α-quartz silica (P3221), +2% strain applied along the [1-100] axis
functional: rigid-ion Morse (force field)
mean atomic volume: 12.9 Å3/atom
observed: unstrained SiO2 (P3121): volume 12.56 Å³/atom (diffraction)